We ran GFN1-xTB (tight binding) on ordered InP0.5As0.5 [P-4m2] and found that its V/N is 27.2 Å3/atom.
When Pt [Im-3m] is calculated with rSCAN, the V/N is 15.5 Å3/atom. As measured, Pt (Fm-3m) has a volume of 15.08 Å³/atom (diffraction).
We ran r²SCAN on 3R-CuYO2 (1.5 GPa) and found that its V/N is 15.2 Å3/atom.
When Mn2SrK2F8 [R-3m] is calculated with PBE+U, the V/N is 18.8 Å3/atom.
We ran GGA-PBEsol on MoNbN2 [P-3m1] and found that its V/N is 10.2 Å3/atom.
We ran LDA on pyrite-type CdSe2 [Pa-3] and found that its V/N is 23.6 Å3/atom.
When Pt5Pd3Si8 [Pm] (+1% uniaxial strain along [001]) is calculated with PET-OMAD-S (machine-learned potential), the V/N is 14.8 Å3/atom.
When GaScO3 [R-3] is calculated with GGA-PBEsol, the V/N is 10.7 Å3/atom.
When rutile titanium dioxide (2.5 GPa) is calculated with GGA-PBE, the V/N is 10.6 Å3/atom. Measurements on TiO2 (P42/mnm) at ambient pressure find a volume of 10.41 Å³/atom (diffraction).
We ran GGA-PBE on In3AlSc2N6 [P1] (5 GPa) and found that its V/N is 14.1 Å3/atom.
When Ga2PtFe [P4/mmm] is calculated with SevenNet-l3i5 (machine-learned potential), the V/N is 13.4 Å3/atom.
When B2 TiRu [Pm-3m] (at 1.5 GPa) is calculated with LDA, the V/N is 13.7 Å3/atom. When TiRu (Pm-3m) at ambient pressure is measured, the volume is 14.42 Å³/atom (diffraction).
We ran GGA-PBEsol on CrN (chromium nitride) [I4/mmm] and found that its V/N is 8.4 Å3/atom. In the lab, CrN (Fm-3m) shows a volume of 8.92 Å³/atom (diffraction).
When HfV5CN5 [P3m1] is calculated with GGA-PBE, the V/N is 9.5 Å3/atom.
We ran GGA-PBEsol on Zn3S2Se [P3m1] and found that its V/N is 20.3 Å3/atom.
When TiZr2N3 [Immm] is calculated with GGA-PBEsol, the V/N is 11.1 Å3/atom.